r²SCAN run on NbNiIr (space group Ama2) finished: volume = 14.3 Å³ per atom
r²SCAN run on CaLu2HfO6 (space group P-1) finished: volume = 12.9 Å³ per atom
r2SCAN+U+rVV10 run on TiCl3 (space group C2/c) finished: volume = 24.1 Å³ per atom [experiment: volume = 23.45 Å³/atom (diffraction)]
r²SCAN run on Cs3RuO5 (space group Ibam) finished: volume = 23.1 Å³ per atom
GGA-PBEsol run on Ho5In3 (space group I4/mcm) finished: volume = 27.2 Å³ per atom
r2SCAN+rVV10 run on TiNiAs (space group P4/nmm) finished: volume = 13.7 Å³ per atom
GGA-PBE run on K6AsI3 (space group P-3m1) finished: volume = 50.3 Å³ per atom
r2SCAN+rVV10 run on cubic inverse perovskite Ba3SbN finished: volume = 32.9 Å³ per atom
r2SCAN+rVV10 run on tungstenite (WS2) (space group P63/mmc) finished: volume = 18.1 Å³ per atom [experiment: volume = 17.68 Å³/atom (diffraction)]
r2SCAN+D3 run on LaOI (space group P4/nmm) finished: volume = 26.4 Å³ per atom [experiment: volume = 26.12 Å³/atom (diffraction)]
r²SCAN run on Sr2EuWO6 (space group P21/c) finished: volume = 14.5 Å³ per atom
r2SCAN+U run on CaVSiO5 (space group Cc) finished: volume = 11.3 Å³ per atom
r²SCAN run on MgMnPd2Te2 (space group P-4m2) finished: volume = 21.2 Å³ per atom
r²SCAN run on SrEuPt2 (space group Cmcm) finished: volume = 25.2 Å³ per atom
r2SCAN+rVV10 run on Tl2HfBr6 (space group Fm-3m) finished: volume = 31.3 Å³ per atom
GGA-PBE run on WNi3P2 (space group P21/m) finished: volume = 12.0 Å³ per atom
r²SCAN run on Sr2Ga3 (space group Cmcm) finished: volume = 27.9 Å³ per atom
GGA-PBEsol run on KHgBO3 (space group P21/m) finished: volume = 15.6 Å³ per atom
r2SCAN+rVV10 run on Cs2PbCdTe4 (space group I-42m) finished: volume = 39.2 Å³ per atom
r²SCAN run on KAlF4 (space group P2/c) finished: volume = 14.4 Å³ per atom [experiment: KAlF4 (P4/mbm): volume = 13.06 Å³/atom (diffraction)]
r²SCAN run on VO(OH)2 (space group C2/c) finished: volume = 8.5 Å³ per atom
GGA-PBE run on La7Ni3 (space group P63mc) finished: volume = 28.7 Å³ per atom [experiment: volume = 28.83 Å³/atom (diffraction)]
r2SCAN+rVV10 run on CsNa2BSe3 (space group Pmmn) finished: volume = 28.1 Å³ per atom
GGA-PBE run on Co3NiN (space group Pm-3m) finished: volume = 10.3 Å³ per atom